Calculated properties

Task: estimate the HSE06@PBE result for AlH3 (space group R-3c) (-2.25% biaxial strain in the (10-10) plane, other dimensions held).
Answer: calculated band gap Eg 3.94 eV
In experiments on unstrained AlH3 (R-3c), the optical gap is 3.72 eV (powder, UV-vis diffuse reflectance absorption edge).

Task: estimate the revPBE result for In3GaAl2N6 (space group #8).
Answer: average electron effective mass 0.13 mₑ